When LiVSi2O6 clinopyroxene in C2/c is calculated with r2SCAN+U, the maximum atomic magnetic moment μ_max is 1.50 μB, the magnetic polarization J is 0.00 T and the E(lowest non-FM order) − E(FM) is -16 meV per magnetic atom.

We ran r2SCAN+rVV10 on Heusler Co2NbAl in Fm-3m and found that its maximum atomic magnetic moment μ_max is 1.19 μB, its magnetic polarization J is 0.45 T, its abs((N_↑ − N_↓)/(N_↑ + N_↓)) at EF is 100 % and its E(lowest non-FM order) − E(FM) is 127 meV per magnetic atom. Experiment gives it an ordered moment of 0.67 μB (for Co) and a saturation moment per atom of 0.338 μB (at 4.2 or 5 K).

We ran r2SCAN+U on antipovite (Cu5O2(PO4)2) and found that its maximum atomic magnetic moment μ_max is 0.70 μB, its magnetic polarization J is 0.00 T and its E(lowest non-FM order) − E(FM) is -15.8 meV per magnetic atom.

When CoNiGa2 in P4/mmm is calculated with r2SCAN, the maximum atomic magnetic moment μ_max is 0.90 μB, the magnetic polarization J is 0.21 T, the abs((N_↑ − N_↓)/(N_↑ + N_↓)) at EF is 7 % and the E(lowest non-FM order) − E(FM) is 23 meV per magnetic atom.

When Y6Bi17CrO36 in P1 is calculated with r2SCANh (remark: the magnetic order is undecided), the maximum atomic magnetic moment μ_max is 2.41 μB and the magnetic polarization J is 0.03 T.

We ran r2SCAN on V3S4 in C2/m and found that its maximum atomic magnetic moment μ_max is 1.84 μB, its magnetic polarization J is 0.00 T, its abs((N_↑ − N_↓)/(N_↑ + N_↓)) at EF is 0.00 % and its E(lowest non-FM order) − E(FM) is -107 meV per magnetic atom.

We ran r2SCAN+U on ScV2O6 in C2/m (remark: the magnetic order is undecided) and found that its maximum atomic magnetic moment μ_max is 0.73 μB, its magnetic polarization J is 0.12 T and its E(lowest non-FM order) − E(FM) is 0.0 meV per magnetic atom.

When Gd3ZnO in Pm-3m is calculated with r2SCAN, the maximum atomic magnetic moment μ_max is 7.04 μB, the magnetic polarization J is 0.00 T, the abs((N_↑ − N_↓)/(N_↑ + N_↓)) at EF is 0.00 % and the E(lowest non-FM order) − E(FM) is -15 meV per magnetic atom.